DFT results

According to r²SCAN, GdNi2Sn [Fm-3m] (remark: the magnetic order is undecided) has a magnetic moment of 0.00 Bohr magnetons per atom. According to r²SCAN, Sr2Zn2As3 [C2/m] has a magnetic moment of 0.00 Bohr magnetons per atom. According to HSE, GaAl2As3 [Cc] has a magnetic moment of 0.00 Bohr magnetons per atom. According to r²SCAN, Zr26RuO54 [Fm-3m] has a magnetic moment of 0.00 Bohr magnetons per atom. According to r²SCAN, YTeF [Cmcm] has a magnetic moment of 0.00 Bohr magnetons per atom. At the r²SCAN level, HfNbC [Pmn21] shows a magnetic moment of 0.00 Bohr magnetons per atom. At the r²SCAN level, La27Ir17Zn [P1] (remark: the magnetic order is undecided) shows a magnetic moment of 0.04 Bohr magnetons per atom. According to r²SCAN+rVV10, L10 PtZn has a magnetic moment of 0.00 Bohr magnetons per atom. According to r²SCAN+D4, As2Te [P-3m1] has a magnetic moment of 0.00 Bohr magnetons per atom. According to r²SCAN, Ta2Nb6W [P-1] has a magnetic moment of 0.00 Bohr magnetons per atom. At the r²SCAN level, SrPd2Zn4 [Pnma] shows a magnetic moment of 0.00 Bohr magnetons per atom. According to r²SCAN, Tm2Mo2C3 [C2/m] (remark: 4f moments left out) has a magnetic moment of 0.00 Bohr magnetons per atom. At the HSE level, MnV2O5 [Cmcm] shows a magnetic moment of 0.00 Bohr magnetons per atom. At the r²SCAN level, lead phosphate (Pb3(PO4)2) [C2/c] shows a magnetic moment of 0.00 Bohr magnetons per atom. At the rev-vdW-DF2 level, DyBiBr6 [C2] (remark: 4f moments left out) shows a magnetic moment of 0.00 Bohr magnetons per atom. At the r²SCANh level, TlAg7Zn16Ga8S32 [I-42m] shows a magnetic moment of 0.00 Bohr magnetons per atom. At the r²SCAN+rVV10 level, ZnTi5N6 [C2/m] shows a magnetic moment of 0.00 Bohr magnetons per atom. According to r²SCANh, MnAu8Sc7S16 [C2/m] (remark: the magnetic order is undecided) has a magnetic moment of 0.12 Bohr magnetons per atom. At the r²SCAN+rVV10 level, MgScAlO4 [P2/m] shows a magnetic moment of 0.00 Bohr magnetons per atom. At the r²SCAN+rVV10 level, M'-gadolinium tantalate shows a magnetic moment of 0.00 Bohr magnetons per atom. When GdTaO4 (C2/c) is measured, the saturation moment per atom is 1.147 μB (powder, saturating magnetisation at 2 K and 9 T). At the r²SCANh level, CdAl4As4S [R3m] shows a magnetic moment of 0.00 Bohr magnetons per atom. According to r²SCAN, Ca5Pd2Bi [I4/mcm] has a magnetic moment of 0.00 Bohr magnetons per atom. At the r²SCAN level, Ni7Ge3 [C2/m] shows a magnetic moment of 0.00 Bohr magnetons per atom. According to r²SCAN, Nd2PdO4 [Cmce] (remark: 4f moments left out) has a magnetic moment of 0.00 Bohr magnetons per atom. At the HSE06+D3 level, ScWO4 [P-1] shows a magnetic moment of 0.00 Bohr magnetons per atom. According to HSEsol, Bi7Al16AsSe32 [I4] has a magnetic moment of 0.00 Bohr magnetons per atom. According to vdW-DF3-opt2, In3Se4 [P-3m1] has a magnetic moment of 0.00 Bohr magnetons per atom. At the r²SCANh level, ZnIn7Ga24N32 [P-43m] shows a magnetic moment of 0.00 Bohr magnetons per atom. According to r²SCAN, MnZn2 [I41/amd] has a magnetic moment of 0.00 Bohr magnetons per atom. At the r²SCAN+rVV10 level, Zn5Se4S [I-4] shows a magnetic moment of 0.00 Bohr magnetons per atom. At the DFT-LDA level, Ta2CoSi2 [C2/m] shows a magnetic moment of 0.00 Bohr magnetons per atom. According to DFT-LDA, AlB2-type niobium diboride has a magnetic moment of 0.00 Bohr magnetons per atom.